First-principles data

Q: What does vdW-DF2 give for ordered Sn1.5Si0.5Pb3 (R3m)?
A: The average DOS within approximately ±0.2 eV of the Fermi level is 0.329 states/eV per atom.

Q: What does DFT (LDA) give for CN2V6 (P-31m) (on the lattice of Ta6CN2)?
A: The average DOS within approximately ±0.2 eV of the Fermi level is 0.776 states/eV per atom.

Task: estimate the optPBE-vdW result for Co2GeZn2 (P-3m1) (-2.4% uniaxial strain along [11-20]).
Answer: average DOS within approximately ±0.2 eV of the Fermi level 0.678 states/eV per atom, energy relative to the unstrained structure 3.504 meV per atom and uniaxial stress σ (positive in tension) -3.164 GPa

Q: What does r²SCAN+SOC give for CuFeInTi (F-43m) (remark: not the ground state; doubtful)?
A: The average DOS within approximately ±0.2 eV of the Fermi level is 0.500 states/eV per atom, the max. atomic spin moment ms is 2.448 μB and the maximum on-site orbital magnetic moment (absolute value) is 0.040 μB.

Q: What does BLYP give for CuIrMg4 (P4/mmm)?
A: The average DOS within approximately ±0.2 eV of the Fermi level is 0.351 states/eV per atom.

Task: estimate the LAK result for SrZn2GaGe (I4mm).
Answer: average DOS within approximately ±0.2 eV of the Fermi level 0.226 states/eV per atom

Q: What does DFT-HSE06 give for hexagonal GeMn3 (P6_3/mmc) (-1.5% uniaxial strain along [0001])?
A: The average DOS within approximately ±0.2 eV of the Fermi level is 0.490 states/eV per atom, the spin polarisation near the Fermi level is -55.28 %, the max. atomic spin moment ms is 4.261 μB, the energy relative to the unstrained structure is 1.299 meV per atom and the uniaxial stress σ (positive in tension) is -1.526 GPa.
When unstrained GeMn3 (hexagonal, P63/mmc) is measured, the ordered moment is 2 μB (for Mn, neutron diffraction).

Q: What does vdW-DF3-opt2 give for Ga5IrY (P4/mmm)?
A: The average DOS within approximately ±0.2 eV of the Fermi level is 0.282 states/eV per atom.

Task: estimate the DFT-r2SCAN result for N3Sc2Ti (Immm).
Answer: average DOS within approximately ±0.2 eV of the Fermi level 0.235 states/eV per atom, free-carrier plasma energy averaged over all directions 4.943 eV and ρ0λ averaged over transport directions 13.45 10⁻¹⁶ Ω m²

Task: estimate the OFR2 result for BiMnRu2 (Fm-3m) (on the lattice of MnRu2Sb).
Answer: average DOS within approximately ±0.2 eV of the Fermi level 0.692 states/eV per atom, average band velocity magnitude at EF 2.894 10⁵ m/s, spin polarisation near the Fermi level 91.58 % and max. atomic spin moment ms 3.522 μB

Q: What does WC give for NaCl-type scandium monoselenide (-2% biaxial strain in the (001) plane)?
A: The average DOS within approximately ±0.2 eV of the Fermi level is 0.598 states/eV per atom and the average band velocity magnitude at EF is 6.560 10⁵ m/s.

Task: estimate the WC result for NbSiZr (Ima2).
Answer: average DOS within approximately ±0.2 eV of the Fermi level 0.602 states/eV per atom

Q: What does r²SCAN+SOC give for rock salt zirconium nitride (Fm-3m) (-0.8% biaxial strain in the (110) plane)?
A: The average DOS within approximately ±0.2 eV of the Fermi level is 0.318 states/eV per atom, the average band velocity magnitude at EF is 10.45 10⁵ m/s, the free-carrier plasma energy averaged over all directions is 8.923 eV and the ρ0λ averaged over transport directions is 6.702 10⁻¹⁶ Ω m².
In experiments on ZrN (Fm-3m), the plasma energy is 7.66 eV (film, 295 K, Drude-Lorentz fit to published optical spectra).

Task: estimate the DFT-HSE06 result for Y3Fe2Hg (P4/mmm) (remark: not the ground state).
Answer: average DOS within approximately ±0.2 eV of the Fermi level 0.419 states/eV per atom, spin polarisation near the Fermi level 16.47 % and max. atomic spin moment ms 3.430 μB

Task: estimate the LDA+SOC result for MgRh2Si (P4/mmm).
Answer: average DOS within approximately ±0.2 eV of the Fermi level 0.393 states/eV per atom and average band velocity magnitude at EF 4.432 10⁵ m/s

Task: estimate the DFT-HSE06 result for VSi2 (Fddd) (on the lattice of TiSi2).
Answer: average DOS within approximately ±0.2 eV of the Fermi level 0.292 states/eV per atom

Task: estimate the r²SCAN+SOC result for Ru5Si4Ta (P4/mmm) (at 8 GPa).
Answer: average DOS within approximately ±0.2 eV of the Fermi level 0.333 states/eV per atom

Q: What does SG4 give for Ti3SbGa2N2 (P3m1)?
A: The average DOS within approximately ±0.2 eV of the Fermi level is 0.528 states/eV per atom.

Q: What does vdW-DF3-opt2 give for As2BiLa3 (P-3m1)?
A: The average DOS within approximately ±0.2 eV of the Fermi level is 0.203 states/eV per atom.

Task: estimate the r²SCAN+rVV10 result for cubic perovskite strontium ferrate(IV) (Pm-3m).
Answer: average DOS within approximately ±0.2 eV of the Fermi level 0.170 states/eV per atom, spin polarisation near the Fermi level 10.94 % and max. atomic spin moment ms 3.335 μB
When SrFeO3 (Pm-3m) is measured, the ordered moment is 2.7 μB (cubic perovskite, for Fe, 77 K, stoichiometric, helical order).

Q: What does DFT (LDA) give for Nb2Pt (I4/mcm)?
A: The average DOS within approximately ±0.2 eV of the Fermi level is 0.969 states/eV per atom.

Task: estimate the DFT-PBEsol result for WRu3Ge4 (R3).
Answer: average DOS within approximately ±0.2 eV of the Fermi level 0.696 states/eV per atom, isotropic shear modulus μ (Hill approximation) 82.84 GPa, VRH Young's modulus 218.6 GPa, elastic stiffness constant C11 331.4 GPa, elastic stiffness constant C12 141.6 GPa and elastic stiffness constant C13 125.1 GPa

Task: estimate the DFT-r2SCAN result for Mo2Si4TaTi (Pmm2) (-3% uniaxial strain along [010]).
Answer: average DOS within approximately ±0.2 eV of the Fermi level 0.473 states/eV per atom, energy relative to the unstrained structure 9.402 meV per atom and uniaxial stress σ (positive in tension) -5.141 GPa

Q: What does DFT-HSE06 give for CSnSr (P4/nmm)?
A: The average DOS within approximately ±0.2 eV of the Fermi level is 0.192 states/eV per atom, the isotropic shear modulus μ (Hill approximation) is 36.03 GPa, the VRH Young's modulus is 86.23 GPa, the elastic stiffness constant C11 is 90.67 GPa, the elastic stiffness constant C12 is 13.84 GPa and the elastic stiffness constant C13 is 24.95 GPa.